Benchmark for LiH2C5O4 (P-1)

Volume
- calculated, r²SCAN: 10.49 Å³/atom
- measured: 10.37 Å³/atom (150 K, diffraction)